First-principles data

Task: estimate the GGA-PBEsol result for Mg2O4Zr (space group Imma, #74).
Answer: average volume per atom 11.8 A^3/atom

Task: estimate the GFN1-xTB (tight binding) result for ordered Hf0.25Ti0.75O2 (space group C222, #21) (16 GPa).
Answer: average volume per atom 9.5 A^3/atom

Q: What does RPBE give for Ag3Au8Cu (space group C222, #21)?
A: The average volume per atom is 19.5 A^3/atom.

Task: estimate the GGA-PBEsol result for Al2As2GaP (space group P3m1, #156) ([0001] axis strained uniaxially by +0.5%).
Answer: average volume per atom 22.1 A^3/atom

In the lab, unstrained GdO3Sc (Pnma) shows a volume of 12.47 Å³/atom (diffraction).
Task: estimate the rigid-ion Morse (force field) result for orthorhombic GdO3Sc ([100] axis strained uniaxially by +1.5%).
Answer: average volume per atom 12.8 A^3/atom

Task: estimate the GGA-PBEsol result for ordered Ga0.25In0.75As (space group Pmm2, #25).
Answer: average volume per atom 26.7 A^3/atom

Task: estimate the GFN1-xTB (tight binding) result for GaAlP2 (space group P-4m2) (-2.4% biaxial strain in the (100) plane).
Answer: average volume per atom 21.2 A^3/atom

Q: What does GGA-PBE give for Cd2MgO4Zn (space group P3m1, #156) ((10-10) plane strained biaxially by -2.4%)?
A: The average volume per atom is 14.4 A^3/atom.

Q: What does GGA-PBE give for GeO8Si2Zr (space group Amm2, #38) (1.5 GPa)?
A: The average volume per atom is 10.5 A^3/atom.

Q: What does GGA-PBEsol give for As2In3N (space group P3m1, #156)?
A: The average volume per atom is 23.6 A^3/atom.

Q: What does LDA give for Ge2SbTe5Y (space group P3m1, #156)?
A: The average volume per atom is 28.8 A^3/atom.

Task: estimate the GGA-PBEsol result for SrHfO3 (space group R3m) (at 10 GPa).
Answer: average volume per atom 13.1 A^3/atom

Task: estimate the PET-MAD-S 1.6 (machine-learned potential) result for skutterudite LaP12Ru4 ((001) plane strained biaxially by -0.5%).
Answer: average volume per atom 15.5 A^3/atom

Q: What does SevenNet-l3i5 (machine-learned potential) give for Hf2ZrSiO8 (space group P-4m2)?
A: The average volume per atom is 10.8 A^3/atom.

Q: What does r²SCAN give for CHfNZr (space group P3m1, #156) ([1-100] axis strained uniaxially by -2.4%)?
A: The average volume per atom is 12.1 A^3/atom.

Task: estimate the PBE+D3(BJ) result for ordered Hf0.5Ti0.5I4 (space group P2, #3) ([100] axis strained uniaxially by +0.5%).
Answer: average volume per atom 38.1 A^3/atom

Q: What does MS2 give for HfO6RuSr2 (space group P4/mmm, #123)?
A: The average volume per atom is 12.9 A^3/atom.

Q: What does PET-OMat-S (machine-learned potential) give for CoFeNiPt (space group Pmmm, #47) ([010] axis strained uniaxially by +2%)?
A: The average volume per atom is 12.5 A^3/atom.

Task: estimate the PET-OMAD-S (machine-learned potential) result for BeCd2Se2Te (space group P3m1, #156).
Answer: average volume per atom 26.0 A^3/atom

Q: What does SevenNet-0 (machine-learned potential) give for Ca2IN (space group R-3m, #166)?
A: The average volume per atom is 23.3 A^3/atom.

Task: estimate the PET-OMat-S (machine-learned potential) result for FeNi2Zn (space group Pmmm, #47).
Answer: average volume per atom 11.7 A^3/atom

Task: estimate the GGA-PBEsol result for ordered NiSi0.25Ge0.75 (space group Pm, #6).
Answer: average volume per atom 12.8 A^3/atom

Task: estimate the GGA-PBEsol result for ordered In0.5Al0.5N (space group Cm, #8).
Answer: average volume per atom 12.8 A^3/atom

Q: What does rVV10 give for B2NP (space group P-3m1, #164)?
A: The average volume per atom is 8.0 A^3/atom.